When beta-Ca3N2 is calculated with GGA-PBEsol, the unit-cell parameter a is 6.123 angstrom, the c-axis lattice parameter is 16.45 angstrom, the calculated density is 2.765 g/cm³ and the average distance from each atom to its closest neighbor is 2.391 angstrom. Experiment gives it a = 6.199, c = 16.63 Å. Experiment gives Ca3N2 (Ia-3) a density of 2.6 g/cm³ (298 K). We ran r²SCAN on AgScInAl (space group Pmmm) (-1.5% uniaxial strain along [010]) and found that its unit-cell parameter a is 4.186 angstrom, its b-axis lattice constant is 4.272 angstrom, its c-axis lattice parameter is 4.304 angstrom, its calculated density is 6.357 g/cm³, its average distance from each atom to its closest neighbor is 2.991 angstrom and its minimum distance from Ag to its nearest neighbors is 2.991 angstrom. When ordered SrTe0.75S0.25 (space group Pm-3m, cubic) is calculated with r²SCAN, the unit-cell parameter a is 6.572 angstrom, the calculated density is 4.477 g/cm³ and the average distance from each atom to its closest neighbor is 3.286 angstrom. When Co2FeB (space group Pnma, orthorhombic) (under biaxial strain of +1.2% in the (010) plane) is calculated with r²SCAN, the unit-cell parameter a is 5.328 angstrom, the b-axis lattice constant is 6.446 angstrom, the c-axis lattice parameter is 4.494 angstrom, the calculated density is 7.941 g/cm³, the average distance from each atom to its closest neighbor is 2.066 angstrom and the minimum distance from Fe to its nearest neighbors is 2.156 angstrom. When ZnHgCdTe3 (space group I4mm, tetragonal) (pressure: 1 GPa) is calculated with GGA-PBEsol, the unit-cell parameter a is 4.144 angstrom, the c-axis lattice parameter is 17.60 angstrom, the calculated density is 8.366 g/cm³ and the average distance from each atom to its closest neighbor is 2.867 angstrom. We ran HSE on CdCu2O4 (space group I4_1/a, tetragonal) (under biaxial strain of +1.5% in the (001) plane) and found that its unit-cell parameter a is 5.783 angstrom, its c-axis lattice parameter is 9.189 angstrom, its calculated density is 6.559 g/cm³, its average distance from each atom to its closest neighbor is 1.903 angstrom, its minimum distance from Cu to its nearest neighbors is 1.826 angstrom and its maximum distance from Cu to its first-shell neighbors is 1.827 angstrom. We ran r²SCAN on ZrHfB (space group P2/m, monoclinic) and found that its unit-cell parameter a is 5.518 angstrom, its b-axis lattice constant is 3.181 angstrom, its c-axis lattice parameter is 11.47 angstrom, its calculated density is 9.373 g/cm³, its average distance from each atom to its closest neighbor is 2.477 angstrom and its conventional-cell β is 99.02 °. We ran HSE06+D3 on Au2CaGeS2Se2 (space group C2, monoclinic) (under biaxial strain of -2.4% in the (100) plane) and found that its unit-cell parameter a is 10.99 angstrom, its b-axis lattice constant is 6.914 angstrom, its c-axis lattice parameter is 6.288 angstrom, its calculated density is 6.117 g/cm³, its average distance from each atom to its closest neighbor is 2.366 angstrom and its minimum distance from Au to its nearest neighbors is 2.308 angstrom. When FeRu2Ti3 (space group P4/mmm, tetragonal) is calculated with r²SCAN, the unit-cell parameter a is 3.033 angstrom, the c-axis lattice parameter is 9.080 angstrom, the calculated density is 7.983 g/cm³, the average distance from each atom to its closest neighbor is 2.616 angstrom, the minimum distance from Ru to its nearest neighbors is 2.639 angstrom and the maximum distance from Ru to its first-shell neighbors is 2.644 angstrom. We ran HSE on GaInSc2N4 (space group Ima2, orthorhombic) and found that its unit-cell parameter a is 6.767 angstrom, its b-axis lattice constant is 6.788 angstrom, its c-axis lattice parameter is 9.690 angstrom, its calculated density is 4.932 g/cm³, its average distance from each atom to its closest neighbor is 2.034 angstrom and its minimum distance from Ga to its nearest neighbors is 1.980 angstrom. We ran GGA-PBEsol on PtFeCaSi2 (space group I-4m2, tetragonal) and found that its unit-cell parameter a is 3.984 angstrom, its c-axis lattice parameter is 9.960 angstrom, its calculated density is 7.292 g/cm³ and its average distance from each atom to its closest neighbor is 2.496 angstrom. When SnIn2Cu3 (space group Amm2, orthorhombic) is calculated with r²SCAN, the unit-cell parameter a is 4.221 angstrom, the b-axis lattice constant is 4.223 angstrom, the c-axis lattice parameter is 12.29 angstrom, the calculated density is 8.172 g/cm³ and the average distance from each atom to its closest neighbor is 2.645 angstrom.